Calculated properties

- ScCu4Cd (space group F-43m), with the lattice vectors of ScCu4In: DFT-LDA D(E) averaged from about 0.2 eV below to about 0.2 eV above E_F 0.499 states/eV per atom
- 2H-NbS2 (space group P6_3/mmc), (0001) in-plane biaxial strain of +1.2%: LDA (VWN)+SOC D(E) averaged from about 0.2 eV below to about 0.2 eV above E_F 0.955 states/eV per atom
- face-centered tetragonal In, ε_[001] = +1%, uniaxial: BLYP D(E) averaged from about 0.2 eV below to about 0.2 eV above E_F 0.557 states/eV per atom, average v_F 11.71 10⁵ m/s, Drude plasma energy ħω_p averaged over directions 8.521 eV, Drude plasma frequency for light polarized in the basal plane 8.590 eV, unscreened plasma frequency along c 8.382 eV, directionally averaged resistivity–mean free path product 8.934 10⁻¹⁶ Ω m²; vs experimental value: unstrained In (I4/mmm): plasma energy = 10.9 eV (unrestricted Drude plus two-Lorentz fit)
- Zr2Cu2GeSiSb2 (space group P-4m2), with the lattice vectors of Zr2Cu2GeSiAs2: OFR2 D(E) averaged from about 0.2 eV below to about 0.2 eV above E_F 0.207 states/eV per atom
- RuCoNiAl3 (space group P3m1): GGA-PBEsol D(E) averaged from about 0.2 eV below to about 0.2 eV above E_F 0.461 states/eV per atom, VRH shear modulus G 99.34 GPa, E_VRH 254.6 GPa, C11 345.9 GPa, C12 127.0 GPa, C13 106.2 GPa
- AgAu2InSb2 (space group P-4m2): GGA-PBEsol D(E) averaged from about 0.2 eV below to about 0.2 eV above E_F 0.338 states/eV per atom, Drude plasma energy ħω_p averaged over directions 4.641 eV, Drude plasma frequency for light polarized in the basal plane 4.543 eV, unscreened plasma frequency along c 4.831 eV, directionally averaged resistivity–mean free path product 17.53 10⁻¹⁶ Ω m², basal-plane resistivity scaling figure of merit (ρ_0λ) 17.66 10⁻¹⁶ Ω m²
- L12 TiRh3, ε_[111] = +1.5%, uniaxial: LDA (VWN) D(E) averaged from about 0.2 eV below to about 0.2 eV above E_F 0.950 states/eV per atom, average v_F 3.971 10⁵ m/s
- HfNbTi2C4 (space group Pmm2): SOGGA11 D(E) averaged from about 0.2 eV below to about 0.2 eV above E_F 0.243 states/eV per atom